DFT results

When Ba2CoWO6 (Fm-3m) is measured, the ordered moment is 2 μB (cubic double perovskite, rock-salt ordered, powder, for Co, 2 K, neutron diffraction). With HSE06+D3, we obtain for double perovskite Ba2CoWO6 a Co spin moment of 2.65 μ_B.
When KCoF3 (Pm-3m) is measured, the ordered moment is 3.3 μB (perovskite, for Co). Calculations on perovskite KCoF<sub>3</sub> with rVV10 yield a Co spin moment of 2.48 μ_B.
In the lab, Co2TiSn (Fm-3m) shows an ordered moment of 1.03 μB (for Co, Moment per Co). With HSEsol, we obtain for Heusler Co2TiSn (Fm-3m) a Co spin moment of 1.48 μ_B and a Ti spin moment of 0.50 μ_B.
In experiments on Co2FeSi (Fm-3m), the ordered moment is 1.2 μB (L2_1 full Heusler, for Co, 300 K, XMCD at L2). Calculations on Co<sub>2</sub>FeSi (Fm-3m, cubic) with r²SCAN yield a Co spin moment of 1.53 μ_B.
Calculations on CoGa3 (P42/mnm) with DFT-LDA yield a Co spin moment of 0.00 μ_B.
With RPBE, we obtain for α-CoI<sub>2</sub> (P-3m1, trigonal) (remark: it relaxed far from the starting structure) a Co spin moment of 2.39 μ_B.
In the lab, Co2MnSn (Fm-3m) shows an ordered moment of 0.75 μB (L2_1, for Co) and an ordered moment of 3.6 μB (L2_1, for Mn). Calculations on Heusler Co<sub>2</sub>MnSn with GGA-PBEsol yield a Co spin moment of 1.00 μ_B and a Mn spin moment of 3.07 μ_B.
Calculations on MnP-type CoP with OFR2 yield a Co spin moment of 0.00 μ_B.
Measurements on Co3Sn2S2 (R-3m) find an ordered moment of 0.269 μB (rhombohedral shandite-type kagome, for Co, 2 K, neutron powder diffraction). Calculations on Co<sub>3</sub>Sn<sub>2</sub>S<sub>2</sub> (R-3m, rhombohedral) with optB88-vdW yield a Co spin moment of 0.35 μ_B.
Calculations on C15 TaCo<sub>2</sub> with HSEsol yield a Co spin moment of 1.88 μ_B.
When CoTiO3 (R-3) is measured, the ordered moment is 3.08 μB (for Co, at 1.5 K, by neutron diffraction, on a powder). With BLYP, we obtain for ilmenite CoTiO<sub>3</sub> a Co spin moment of 2.43 μ_B.
Calculations on LuCo3B2 (P6/mmm) with PBE0 yield a Co spin moment of 1.36 μ_B.